DFT results

We ran r2SCAN meta-GGA on MgHg2Cd3Zn2 [Amm2] and found that its hyperbolic bandwidth is 0.00 eV, its C*$_{ab}$ is 2, its CIELAB L* is 93, its red–green coordinate a* is 1, its CIELAB b* is -2 and its lowest of the three principal plasma energies is 7.15 eV. We ran r2SCAN meta-GGA on half-Heusler HfNiSn [F-43m] and found that its formation energy from the elements is -0.68 eV atom⁻¹. We ran r2SCAN+rVV10 with independent particles and G0W0's gap, at 230 nm on Cs2MgI2Cl2 [I4/mmm] and found that its birefringence Δn at 230 nm for a photon energy below the direct gap is 0.067 and its refractive index at 230 nm (for photon energies below the direct gap) is 1.90. We ran rev-vdW-DF2 on LiBrO$_{3}$·H$_{2}$O [P1, #1] and found that its formation energy from the elements is -0.79 eV atom⁻¹. We ran r2SCAN+rVV10 on CuCaBO$_{3}$ [P2$_{1}$/m, #11] and found that its average volume per atom is 11.5 A^3/atom. When Li$_{2}$Si$_{5}$O$_{11}$ [C2, #5] is calculated with r2SCAN+rVV10, the cohesion energy is 6.18 eV atom⁻¹. When Ba3AsBr3 [P2/m, no. 10] is calculated with r2SCAN meta-GGA, the mass density is 4.13 g/cm3, the signed distance to the hull of all other phases (positive above) is 25 meV atom⁻¹ and the cohesion energy is 4.00 eV atom⁻¹. When Si$_{2}$AsH [Pnma, #62] is calculated with r2SCAN+D4, the conduction-band density of states effective mass is 1.71 m₀, the smallest splitting between the lowest and next conduction bands near the conduction band minimum is 0.00 eV, the electron effective mass in the lightest direction is 0.37 m₀, the maximum directional electron effective mass is 3.25 m₀, the CB to CB+1 separation ΔE at the CBM k-point is 0.14 eV and the valence-band DOS effective mass is 1.36 m₀. When CuAsTe [Pnma, #62] is calculated with r2SCAN meta-GGA, the mass density is 5.96 g/cm3, the signed distance to the hull of all other phases (positive above) is -13 meV atom⁻¹, the cohesion energy is 3.08 eV atom⁻¹ and the total DOS at the Fermi energy is 0.18 per eV per atom. We ran r2SCAN meta-GGA on TiSc$_{2}$N$_{3}$ [P$\bar{3}$m1, #164] and found that its formation energy from the elements is -2.10 eV atom⁻¹. We ran r2SCAN+D4 on Cd$_{3}$Se$_{2}$Br$_{2}$ [P$\bar{4}$m2, #115] and found that its average volume per atom is 30.7 A^3/atom. When Cu$_{2}$BaS$_{2}$ [P$\bar{3}$m1, #164] is calculated with r2SCAN+rVV10, the net magnetic moment μ is 0.00 μB/atom. We ran r2SCAN meta-GGA on Th$_{2}$SrBaO$_{6}$ [Pmc2$_{1}$, #26] and found that its mass density is 7.40 g/cm3, its signed distance to the hull of all other phases (positive above) is 50 meV atom⁻¹ and its cohesion energy is 6.90 eV atom⁻¹. We ran r2SCAN+rVV10 on TiZrAs [I4/mmm, #139] and found that its current spin polarization (I$_{maj}$ − I$_{min}$)/(I$_{maj}$ + I$_{min}$) is 0.0 %. When HgS (F-43m) is measured, the optical gap is 0.54 eV (film, absorption edge from transmission and reflection). When beta-HgS [F-43m] is calculated with HSE06 hybrid DFT, the computed band-gap energy is 0.36 eV. When HgK$_{6}$Te$_{4}$ [P6$_{3}$mc, #186] is calculated with r2SCAN meta-GGA, the ion-clamped dielectric constant is 4.23. When ThSiTe [I4/mmm] is calculated with r2SCAN meta-GGA, the bulk modulus K is 76 GPa. We ran r2SCAN meta-GGA on RbHgF3 [P21/m] and found that its signed distance to the hull of all other phases (positive above) is 69 meV atom⁻¹. We ran HSE06 hybrid DFT on YSr$_{2}$SbO$_{6}$ [P2$_{1}$/c, #14] and found that its computed minimum vertical gap between the valence and conduction bands is 5.85 eV. When D023-Ga$_{3}$Zr is calculated with r2SCAN meta-GGA, the rms Fermi velocity is 8.57 10⁵ m/s. When Y8Ru4N3 [P4mm] is calculated with r2SCAN+rVV10, the net magnetic moment μ is 0.00 μB/atom. When HfZrN2 [R-3m] is calculated with r2SCAN meta-GGA, the second-highest principal plasma energy divided by the highest is 1. When AsBrCl$_{4}$ [P$\bar{4}$3m, #215] is calculated with HSE06 hybrid DFT, the computed band-gap energy is 1.58 eV. When MgCaSi [P4/nmm, #129] is calculated with rev-vdW-DF2, the mass density is 2.23 g/cm3, the signed distance to the hull of all other phases (positive above) is 33 meV atom⁻¹ and the total DOS at the Fermi energy is 0.05 per eV per atom. We ran linear response in r2SCAN on PtCaNaH$_{6}$ [F$\bar{4}$3m, #216] and found that its total EPC strength is 0.42. When AlKTe$_{2}$ [C2/c, #15] is calculated with HSE06 hybrid DFT, the computed band-gap energy is 2.82 eV. We ran r2SCAN+rVV10 on NbSnS$_{2}$ [P6$_{3}$/mmc, #194] and found that its optical transmission window width above the lowest-energy plasmon is 0.00 eV, its hyperbolic bandwidth is 0.68 eV, its C*$_{ab}$ is 8, its CIELAB L* is 68, its red–green coordinate a* is 7 and its CIELAB b* is -4. When NbBiSr$_{2}$O$_{6}$ [R3, #146] is calculated with r2SCAN, of the electrons alone, at long wavelengths, the optical refractive index is 2.118 and the optical birefringence is 0.143. When Nb$_{4}$C$_{2}$PS$_{2}$ [R3m, #160] is calculated with r2SCAN+rVV10, the average volume per atom is 14.9 A^3/atom. We ran r2SCAN, of the electrons alone, at long wavelengths on TiZr$_{11}$O$_{24}$ [P1, #1] and found that its optical refractive index is 2.264 and its optical birefringence is 0.083. When BiYSe [P4/nmm, #129] is calculated with rev-vdW-DF2, the average volume per atom is 26.8 A^3/atom. When Ta$_{10}$HfO$_{25}$ [P$\bar{4}$m2, #115] is calculated with r2SCAN meta-GGA (remark: the magnetic order is undecided), the maximum magnetic moment on an individual atom is 0.29 μ_B, the magnetization is 0.07 T, the modulus of the electron spin polarization P(E$_{F}$) is 54 % and the energy by which FM order is favored over the best competing order is 0.0 meV per magnetic atom.